Calculated properties

terbium arsenide (space group No. 139) by PBE → largest spin moment on one atom 5.750 μB [experiment: TbAs (Fm-3m): ordered moment 7.7 μB (powder, for Tb, neutron diffraction)]
NiCr₂Sn₂ (space group No. 62) by PBE → largest spin moment on one atom 2.840 μB